Q: What does r²SCAN give for trigonal ordered In0.5Ga0.5F3 (P-31c)?
A: The theoretical Eg^dir is 5.51 eV.

Q: What does r²SCAN+rVV10 give for triclinic BaAg2SiTe3Se (P1)?
A: The theoretical Eg^dir is 0.15 eV and the theoretical E_gap with SO coupling is 0.19 eV.

Q: What does HSE give for rhombohedral ordered GeSe0.5S0.5 (R3m)?
A: The theoretical Eg^dir is 1.66 eV and the theoretical E_gap with SO coupling is 0.65 eV.
Experiment gives GeSe0.5S0.5 (alloy, Pnma) a smallest direct gap of 1.38 eV (polarised absorption and photoreflectance) and a band gap of 1.38 eV (polarised absorption and photoreflectance).

Task: estimate the r²SCAN+rVV10 result for triclinic ReHCl6 (P-1).
Answer: theoretical Eg^dir 0.44 eV and theoretical E_gap with SO coupling 0.37 eV

Q: What does HSE give for CaSO3 (Ama2)?
A: The theoretical Eg^dir is 6.32 eV and the theoretical E_gap with SO coupling is 6.32 eV.

Q: What does HSE give for monoclinic C14H8Mn2N2O10 (P21/c)?
A: The theoretical Eg^dir is 2.71 eV.

Q: What does HSE give for tetragonal TlInCl4 (I41/amd)?
A: The theoretical Eg^dir is 4.55 eV, the theoretical E_gap with SO coupling is 4.35 eV and the theoretical direct band gap with SOC is 4.46 eV.

Q: What does HSE give for monoclinic Li2NiTiO4 (P2/m)?
A: The theoretical Eg^dir is 3.16 eV.

Q: What does HSE give for triclinic C17H15NO2S (P-1)?
A: The theoretical Eg^dir is 3.76 eV and the theoretical E_gap with SO coupling is 3.70 eV.

Q: What does GW (G0W0@r²SCAN) give for epsilon-bismuth sesquioxide?
A: The theoretical Eg^dir is 3.63 eV, the quasiparticle weight at the valence band maximum is 0.76, the quasiparticle residue at the bottom of the conduction band is 0.81, the theoretical E_gap with SO coupling is 3.54 eV and the theoretical direct band gap with SOC is 3.54 eV.
As measured, Bi2O3 (phase not stated) has a band gap of 2.8 eV (300 K, direct). As measured, Bi2O3 (β, tetragonal, P-421c) has a band gap of 2.58 eV.

Q: What does HSE give for orthorhombic CsEuZnSe3 (Cmcm)?
A: The theoretical Eg^dir is 0.78 eV.

Task: estimate the HSE result for SrBi2TiO6 (R3).
Answer: theoretical Eg^dir 4.08 eV, theoretical E_gap with SO coupling 3.28 eV and theoretical direct band gap with SOC 3.32 eV

Task: estimate the r²SCAN+rVV10 result for KLi2Np3S8 (R3m).
Answer: theoretical Eg^dir 0.60 eV and theoretical E_gap with SO coupling 0.46 eV

Task: estimate the HSE result for monoclinic TlUCl6 (C2/m).
Answer: theoretical Eg^dir 3.47 eV

Task: estimate the HSE result for orthorhombic AgTeO4 (Cccm).
Answer: theoretical Eg^dir 1.75 eV and theoretical E_gap with SO coupling 1.74 eV

Q: What does HSE give for hexagonal BaSrAsH (P63mc)?
A: The theoretical Eg^dir is 2.65 eV and the theoretical E_gap with SO coupling is 2.41 eV.